Q: What does DFT (r2SCAN) give for Sm2SiO4Te (Pbcm) (temperature: 300)?
A: The r2SCAN Boltzmann-transport lattice thermal conductivity κl along the best-conducting direction at room temperature is 3.37 W m⁻¹ K⁻¹, the κL (avg., isotopically pure, 300 K, r2SCAN-BTE) is 2.74 W m⁻¹ K⁻¹, the 4-phonon to total scattering rate ratio for heat-carrying modes (phonon BTE, r2SCAN, 300 K) is 8 % and the mean free path above which phonons carry half of the heat at room temperature (Boltzmann transport, r²SCAN) is 13.9 nm.

Q: What does a learned potential, Reuss's bound at 300 K, on a structure that the potential relaxed and DFT didn't give for CaOs4Sb12 skutterudite?
A: The KR (300 K, MLIP) is 106.4 GPa.

Q: What does DFT (r2SCAN) give for HfNb3GaC3 (P3m1)?
A: The magnetization M is 0.00 μB per atom.

Q: What does DFT (r2SCAN) give for α-NaHg?
A: The E_f is -0.27 eV/atom.
Experiment gives NaHg (Cmcm) a formation enthalpy of -42.6 kJ/mol (298 K).

Task: estimate the strained cells' stresses (r2SCAN) result for BaAlSiH (P3m1).
Answer: longitudinal modulus CL as entered in AMSET 109 GPa

Task: estimate the r2SCAN, of the electrons alone result for bismuth selenide iodide (BiSeI) (C2/m).
Answer: refractive index anisotropy (Δn) 0.748 and n 2.828

Q: What does r2SCAN+rVV10 give for NaCrSe2 (R-3m) (remark: the magnetic order is undecided)?
A: The maximum atomic magnetic moment μ_max is 2.96 μ_B, the magnetization is 0.43 T and the magnetic energy difference ΔE = E_other − EFM (lowest-energy other order) is 0.0 meV per magnetic atom.
In the lab, it shows an ordered moment of 2.36 μB (for Cr, powder neutron diffraction) and a saturation moment per atom of 0.75 μB (single crystal, in a saturating field, 2 K, SQUID magnetometry).

Task: estimate the hybrid DFT (HSE06) result for BaPb2F6 (I4/mmm).
Answer: low-frequency dielectric constant 51.0